With r2SCAN+rVV10, we obtain for α-Cu4Ti an enthalpy of formation of -0.09 eV atom⁻¹. As measured, Cu4Ti (Pnma) has a formation enthalpy of -27.65 kJ/mol (calorimetry).
With PBEsol, we obtain for Al4RhSrSi2 in P4/mmm, No. 123 a density of states N(E) averaged over approximately E_F ± 0.2 eV of 0.216 states/eV per atom.